Simulation summary

According to GGA-PBEsol, ordered Ga0.5Al0.5N in P4/mmm (-1.5% uniaxial strain along [110]) has a mean transverse strain of 0.456 %.
According to PBE0@PBE, YGaN2 in P-4m2 (-3% biaxial strain in the (001) plane) has a calculated band gap of 2.4 eV.
According to GGA-PBEsol, ordered Zr0.75Ti0.25C in Pm-3m has a calculated band gap of 0.0 eV.
According to HSE06@PBE, beta-sodium azide (+0.8% biaxial strain in the (0001) plane) has a calculated smallest direct gap of 5.798 eV.
According to optB88-vdW, lead fluoride in Fm-3m has a calculated smallest direct gap of 4.605 eV. Experiment gives it a band gap of 5.0 eV (CaF2 type, approximate).
According to GGA-PBEsol, rock-salt scandium arsenide (+2.4% biaxial strain in the (001) plane, other dimensions held) has a mean distance to the nearest neighbour of 2.705 Å, a shortest distance from As to its first shell of neighbours of 2.705 Å and a longest distance from As to its first shell of neighbours of 2.770 Å.
At the GGA-PBEsol level, HfAl3B8 in P6/mmm shows a density of states within about 0.4 eV of the Fermi level of 0.156 states/eV per atom, a shear modulus (Hill average) of 121.2 GPa, a Young's modulus (Hill average) of 304.9 GPa, an elastic constant C11 of 483.6 GPa, an elastic constant C12 of 172.0 GPa and an elastic constant C13 of 51.73 GPa.
At the GGA-PBEsol level, stishovite (silica) shows a bulk modulus of 293 GPa. In experiments on it, the bulk modulus is 316 GPa (stishovite).
At the GGA-PBE level, TaGaN2 in P3m1 (on the lattice of TaAlN2) shows a calculated band gap of 0.0 eV.
According to MACE-MPA-0+D3(BJ) (machine-learned potential), CdBeSSe in P3m1 has an elastic constant C44 of 18.94 GPa, a Poisson's ratio (Hill average) of 0.333, a longitudinal speed of sound in a polycrystal of 4.656 km/s, a transverse speed of sound in a polycrystal of 2.329 km/s and an elastic Debye temperature of 282.0 K.
According to PBE+D3(BJ), orthorhombic silicon disulfide in Ibam (+2.4% biaxial strain in the (100) plane) has a longest distance from S to its first shell of neighbours of 2.151 Å and a strain normal to the (100) plane of -1.569 %.
According to GGA-PBEsol, beryllium in P63/mmc has a lattice constant a of 2.255 Å, a lattice constant c of 3.557 Å, a density of 1.910 g/cm³ and a mean distance to the nearest neighbour of 2.204 Å. As measured, Be (P63/mmc) has a = 2.286, c = 3.585 Å (A3 (hexagonal close-packed), 298 K) and a density of 1.86 g/cm³ (fiber).
According to GGA-PBEsol, 3R-AgRhO2 has a mean electron mass of 0.42 electron masses.
At the GGA-PBEsol level, Mg2ZnTe3 in I-4m2 shows a mean electron mass of 0.14 electron masses.
At the GGA-PBEsol level, In2Si2O7 in C2/m shows a mean distance from the In site to its 6 nearest neighbours of 2.175 Å.
According to GGA-PBEsol, TiWN in P3m1 (on the lattice of TiWC) has a mean distance to the nearest neighbour of 2.091 Å and a mean distance from the N site to its 6 nearest neighbours of 2.099 Å.
At the GGA-PBEsol level, NaSnSi in P4/nmm shows a density of states within about 0.2 eV of the Fermi level of 0.300 states/eV per atom, a Drude plasma energy (mean over directions) of 5.244 eV, a Drude plasma energy (in the basal plane) of 6.381 eV, a Drude plasma energy (along c) of 1.036 eV, a resistivity times mean free path, ρλ (mean over directions) of 19.76 10⁻¹⁶ Ω m² and a resistivity times mean free path, ρλ (in the basal plane) of 13.70 10⁻¹⁶ Ω m².
At the r²SCAN level, VMoC in I-4m2 shows an energy of formation of -0.3 eV per atom.
At the GGA-PBEsol level, L12 trinickel silicide (-0.8% uniaxial strain along [110]) shows a volume of 10 Å³ per atom.
According to PET-OMat-S (machine-learned potential), T2-MgAl2C2 has a mean lattice thermal conductivity at 300 K of 17.81 W/(m K), a lattice thermal conductivity across the c axis at 300 K of 19.48 W/(m K), a lattice thermal conductivity along the c axis at 300 K of 14.48 W/(m K) and a mean lattice thermal conductivity at 300 K with a single isotope of each element of 18.34 W/(m K).
According to GGA-PBEsol, AgAl3 in R-3m has a volume of 16 Å³ per atom.
At the GW (G0W0@PBE) level, rock-salt sodium chloride (+1.6% uniaxial strain along [110], other dimensions held) shows a calculated band gap of 8.0 eV. As measured, unstrained NaCl (Fm-3m) has a band gap of 8.97 eV.
According to r²SCAN, copper in Fm-3m (-2.4% biaxial strain in the (001) plane, other dimensions held) has a resistivity times mean free path, ρλ (in the basal plane) of 6.373 10⁻¹⁶ Ω m², a resistivity times mean free path, ρλ (along c) of 6.304 10⁻¹⁶ Ω m², an energy relative to the unstrained cell of 15.13 meV/atom and a mean in-plane stress, positive in tension of -9.382 GPa.
At the PET-MAD-S 1.6 (machine-learned potential) level, AlB2-type titanium diboride in P6/mmm (-1.2% uniaxial strain along [1-100]) (remark: without LO-TO splitting) shows a top optical phonon of 841 cm⁻¹.
According to GGA-PBEsol, strontium in Fm-3m has a bulk modulus of 12 GPa. As measured, Sr (Fm-3m) has a bulk modulus of 12.4 GPa (quoted experiment).
At the GGA-PBEsol level, NaCl-type lanthanum antimonide (-3% biaxial strain in the (001) plane, other dimensions held) shows a density of states within about 0.2 eV of the Fermi level of 0.175 states/eV per atom, a mean Fermi velocity of 4.903 10⁵ m/s, a Drude plasma energy (mean over directions) of 1.835 eV, a Drude plasma energy (in the basal plane) of 1.854 eV, a Drude plasma energy (along c) of 1.796 eV and a resistivity times mean free path, ρλ (mean over directions) of 78.07 10⁻¹⁶ Ω m².
At the vdW-DF2 level, Ti3InGe in Pm-3m shows a volume of 23 Å³ per atom.
According to GGA-PBEsol, BGaP2 in P-4m2 has an elastic constant C33 of 229.1 GPa, an elastic constant C44 of 100.6 GPa, a Poisson's ratio (Hill average) of 0.213, a Vickers hardness (empirical estimate) of 12.66 GPa, a longitudinal speed of sound in a polycrystal of 7.747 km/s and a transverse speed of sound in a polycrystal of 4.680 km/s.
According to GGA-PBEsol, CaIrSi3 in I4mm has an elastic constant C33 of 210.9 GPa, an elastic constant C44 of 53.19 GPa, a Poisson's ratio (Hill average) of 0.328, a longitudinal speed of sound in a polycrystal of 5.444 km/s, a transverse speed of sound in a polycrystal of 2.755 km/s and an elastic Debye temperature of 356.6 K. Experiment gives it a Debye temperature of 314 K (noncentrosymmetric tetragonal, CeIrSi3 structure type, single crystal, calorimetric, specific heat).
According to revTPSS, anti-La2O3-type Mg3Sb2 (at 3 GPa) has a volume of 25 Å³ per atom. As measured, Mg3Sb2 (P-3m1) at ambient pressure has a volume of 26.18 Å³/atom (diffraction).
At the SevenNet-l3i5 (machine-learned potential) level, Ru2CuAl in I-4m2 shows an energy of formation of -0.1 eV per atom.
According to GGA-PBEsol, B2 YZn in Pm-3m has an energy of formation of -0.4 eV per atom. Experimentally, YZn (Pm-3m) has a formation enthalpy of -89.79 kJ/mol (powder, 298 K, zinc vapour pressure by dew point).